Calculated properties

1. Zr$_{4}$ScB$_{4}$C$_{3}$ [P3m1]: r2SCAN bulk modulus B$_{0}$ 217 GPa
2. GaAsHBr [P3m1]: r²SCAN with independent particles and HSE06's gap, at long wavelengths static birefringence Δn (IPA) 0.281, zero-frequency IPA refractive index n(0) 2.36
3. LiCu2Si [Fm-3m]: PBEsol magnetization M 0.00 μ_B/atom
4. Hf$_{6}$AlO$_{9}$N$_{3}$ [R3]: r2SCAN formation energy per atom -3.18 eV atom⁻¹
5. Pb6V2O11 [P1], temperature: 300: Boltzmann equation in PET-MAD, on a structure that the potential relaxed and DFT didn't average fractional linewidth Γ/ω at T = 300 K from the phonon BTE with an ML potential 11.54 %
6. TiGaLiGeO$_{6}$ [R3]: PBEsol calculated density 5.04 g/cc, energy relative to competing phases 50 meV/atom
7. AgCl [P6$_{3}$/mmc], (11$\bar{2}$4) face: r2SCAN specific surface energy 0.16 J/m2
8. TaRaO$_{3}$ [Pm$\bar{3}$m]: r2SCAN reflectance difference between polarizations at 633 nm 0 points
9. KHI$_{2}$ [P2$_{1}$/c]: r²SCANh formation energy per atom -0.85 eV atom⁻¹
10. FeMn$_{4}$ [P2$_{1}$3]: r2SCAN bulk modulus B$_{0}$ 85 GPa
11. Nb$_{4}$As$_{3}$N [P6$_{3}$/mmc], (10$\bar{1}$7) face: r2SCAN specific surface energy 1.69 J/m2
12. GaSb [Pbcm]: r²SCAN+rVV10 energy width of the hyperbolic regime 0.00 eV, C* value in CIELAB colour space 1, L* value 83, a* 0.00, b* (yellowness/blueness) -1, minimum ħω_p over polarizations 0.97 eV
13. Be$_{2}$MgO$_{3}$ [Pnma]: r2SCAN lattice thermal conductivity along the a axis at 300 K from the Boltzmann transport equation with r2SCAN 31.53 W/m·K, r2SCAN lattice thermal conductivity κ$_{L}$ in the b direction at 300 K from the phonon Boltzmann equation 34.46 W/m·K, κ$_{ph}$ ∥ c (300 K, BTE, r2SCAN) 35.46 W/m·K, thermal-conductivity-weighted median phonon mean free path at 300 K from r2SCAN BTE calculations 112.8 nm, isotropic average of the lattice thermal conductivity tensor at 300 K without isotopic disorder (phonon Boltzmann equation, r2SCAN meta-GGA) 34.86 W/m·K, four-phonon scattering rate of heat-carrying phonons normalized to their total rate at 300 K (Boltzmann equation, r2SCAN functional) 2.4 %
14. Al$_{8}$Ir$_{7}$Os [Pm$\bar{3}$m]: r2SCAN V/N 13.4 Å³/atom
15. InCa$_{2}$TeO$_{6}$ [P2$_{1}$/c]: r2SCAN (remark: with spin-orbit coupling) energy relative to competing phases 141 meV/atom
16. MoIn$_{3}$S$_{2}$ [P$\bar{6}$m2]: r²SCAN+rVV10 magnetization M 0.00 μ_B/atom
17. Ho2Al [Pnma], (010) surface: r2SCAN E$_{vac}$ − E$_{F}$ 3.61 eV
18. ThCu$_{2}$K$_{2}$S$_{4}$ [C2/m]: r²SCAN+rVV10 calculated density 4.61 g/cc, energy relative to competing phases 0 meV/atom, E$_{coh}$ per atom 4.61 eV atom⁻¹
19. BiAgNdLi$_{2}$ [P4/nmm]: r2SCAN formation energy per atom -0.57 eV atom⁻¹
20. HfTiPt4Zn2 [P4/mmm], (113) surface: PBEsol specific surface energy 1.93 J/m2
21. MgTeS$_{3}$ [R3c]: r²SCAN+rVV10, for one domain at 0 K unsigned longitudinal piezoelectric modulus d in the c direction 50.3 pC/N
22. Ga$_{2}$Li [P6$_{3}$/mmc]: r2SCAN minimum over directions of the r2SCAN phonon-limited resistivity ρ at 300 K 11.32 uOhm cm, resistivity anisotropy ρ$_{max}$/ρ$_{min}$ (r2SCAN) 2.12, electrical resistivity due to phonon scattering at 77 K, calculated with Ziman's formula and the r2SCAN functional 3.33 uOhm cm, temperature coefficient of the phonon-limited resistivity at 300 K in r2SCAN 0.353 % per K, τ$_{Drude}$ (300 K, r2SCAN) 5.5 fs, unscreened plasma frequency ω$_{p}$ from the r²SCAN functional 7.11 eV
23. GaDy$_{3}$O$_{6}$ [Cmc2$_{1}$]: r2SCAN V/N 13.2 Å³/atom [measured: volume 13.43 Å³/atom (diffraction)]
24. L11 PtCo [R$\bar{3}$m], double counting: fixed, bands: r2scan, kelvin: 600: r²SCAN+DMFT at 600 K with a fixed double counting, paramagnetic, with an assumed rate for phonons DMFT-calculated specific electrical resistance at 600 K 28 uOhm cm
25. Tl3IO6 [R3]: r2SCAN calculated density 7.45 g/cc, energy relative to competing phases 62 meV/atom, E$_{coh}$ per atom 3.08 eV atom⁻¹
26. GaLi$_{2}$ [Cmcm], (311) face: r2SCAN specific surface energy 0.77 J/m2
27. Ti$_{5}$Be$_{2}$MgCN$_{6}$ [R3m]: r2SCAN calculated E$_{g}$ 0.00 eV
28. Al$_{4}$Pt$_{2}$Mg [R$\bar{3}$m]: PBEsol bulk modulus B$_{0}$ 130 GPa
29. Co$_{3}$Mn$_{2}$Si$_{2}$ [Immm]: r2SCAN magnetization M 1.20 μ_B/atom
30. Th$_{3}$As$_{4}$ [Pnma]: r2SCAN thermal-conductivity-weighted median phonon mean free path at 300 K from r2SCAN BTE calculations 21.5 nm, four-phonon scattering rate of heat-carrying phonons normalized to their total rate at 300 K (Boltzmann equation, r2SCAN functional) 9.0 %
31. Cd$_{11}$Na [I4$_{1}$/amd]: r2SCAN calculated density 7.56 g/cc, energy relative to competing phases 8 meV/atom, E$_{coh}$ per atom 1.12 eV atom⁻¹, total density of states (TDOS) at E$_{F}$ 0.23 per eV per atom
32. TlNbO2Cl2 [Amm2]: r²SCAN+rVV10 magnetization M 0.00 μ_B/atom